Calculated properties

La3Si2 (space group P4/mbm) by DFT-PBEsol => unit cell dimension c 4.362 angstrom [observed: a = 7.87, c = 4.5 Å]
trimanganese tetraoxide (Mn3O4) (space group I41/amd) by DFT-PBEsol => unit cell dimension c 9.312 angstrom [observed: c = 9.45 Å (tetragonal spinel)]
hexagonal Laves phase HfAl2 by DFT-r2SCAN => unit cell dimension c 8.657 angstrom [observed: a = 5.25, c = 8.68 Å]
Sc5Pb3 (space group P63/mcm) by DFT-PBE => unit cell dimension c 6.197 angstrom [observed: a = 8.467, c = 6.158 Å (diffraction)]
wolframite-type magnesium tungsten oxide (space group P2/c) by DFT-PBE => unit cell dimension c 4.970 angstrom, angle between the a and c axes 90.65 ° [observed: c = 4.927 Å (single crystal, 293 K, single-crystal X-ray diffraction, on the paper's own axes)]
thallium arsenic selenide (Tl3AsSe3) (space group R3m) by DFT-PBEsol => unit cell dimension c 7.060 angstrom [observed: a = 9.87, c = 7.094 Å (single crystal, single-crystal X-ray diffraction)]
alpha-pentatantalum trisilicide (space group I4/mcm) by DFT-r2SCAN => unit cell dimension c 11.864 angstrom [observed: a = 9.88, c = 5.06 Å (β, W5Si3 type)]
2H-molybdenum diselenide by DFT-PBE => unit cell dimension c 15.133 angstrom [observed: a = 3.289, c = 12.96 Å (2H hexagonal, single crystal, single-crystal XRD)]